First-principles data

| Compound | Space group | Case | measured | Method | Volume [Å³/atom] |
|---|---|---|---|---|---|
| Nb4Cr | #87 | - | - | PET-OMat-S (machine-learned potential) | 17 |
| Mo2S2SeTe | #8 | -1% biaxial strain in the (100) plane | - | rVV10 | 21 |
| Li4IClBr2 | #82 | - | - | DFT (PBEsol) | 25 |
| CaMgPb | #129 | at 2 GPa | - | DFT-LDA | 26 |
| BeCdO2 | #122 | at 12 GPa | - | PET-OMat-S (machine-learned potential) | 10 |
| Hf2N | #58 | - | - | vdW-DF-cx | 15 |
| Y2CoGe3 | #8 | - | - | DFT (r2SCAN) | 19 |
| α-Ga2O3 | #167 | - | Ga2O3 (C2/m): volume = 10.44 Å³/atom (273 K, diffraction) | GFN1-xTB (tight binding) | 10 |
| LaSc3S4 | #221 | +0.75% biaxial strain in the (001) plane | - | MACE-MPA-0 (machine-learned potential) | 21 |
| EuPdZnAl2 | #42 | - | - | SevenNet-l3i5 (machine-learned potential) | 20 |
| ScLaYAg | #99 | - | - | DFT-LDA | 25 |
| MoAs2 | #12 | +4.5% uniaxial strain along [001] | unstrained MoAs2 (C2): volume = 16.77 Å³/atom (diffraction) | hybrid DFT (HSE06) | 17 |
| In3Al2P2As3 | R3m | -0.5% biaxial strain in the (0001) plane | - | hybrid DFT (HSE06) | 25 |
| Zr3Si | #223 | - | - | SevenNet-l3i5 (machine-learned potential) | 20 |
| HfAu2 | #191 | - | - | PET-OMat-S (machine-learned potential) | 19 |
| MgBi2O6 | P42/mnm | - | - | AM05 | 13 |
| RbNiSbF6 | P3 | - | - | DFT (r2SCAN) | 17 |
| BaZrS3 | R-3c | - | - | MS1 | 25 |
| ordered Cd0.75Hg0.25S | #160 | - | - | hybrid DFT (HSE06) | 26 |
| NbZn2Ga | P4/mmm | -0.75% uniaxial strain along [100] | - | hybrid DFT (HSE06) | 15 |
| Mg6GaSn | #123 | - | - | HSE03 | 21 |
| TaNbSi2As2 | #99 | - | - | DFT (PBEsol) | 16 |
| Fe3Co2Ni | #10 | - | - | PET-OMat-S (machine-learned potential) | 11 |
| ordered In0.5Al0.5P | #156 | at 1 GPa | - | GFN1-xTB (tight binding) | 23 |
| HfZrCN | #25 | - | - | r2SCAN-L | 12 |
| Li2MgCdBi2 | #115 | - | - | DFT-LDA | 25 |
| MnBeZn2O4 | #121 | -0.8% uniaxial strain along [110] | - | CAM-B3LYP | 11 |
| BaAgBi | P-6m2 | - | BaAgBi (P63/mmc): volume = 32.17 Å³/atom (293 K, diffraction) | DFT (r2SCAN) | 34 |
| chalcopyrite MgSiN2 | #122 | at 20 GPa | - | WC | 10 |
| Ga2AlP2Sb | #119 | at 1.5 GPa | - | PET-OMat-S (machine-learned potential) | 23 |
| Hf5Pt3 | P-4m2 | +3% uniaxial strain along [001] | - | DFT (r2SCAN) | 19 |
| ordered Sn1.25Si0.75C | #156 | - | - | DFT (PBEsol) | 17 |